First-principles data

| Compound | Space group | observed | Theory | Volume per atom [Å³ per atom] |
|---|---|---|---|---|
| WP | P63mc | WP (Pnma): volume 14.39 Å³/atom (diffraction) | DFT (PBEsol) | 16 |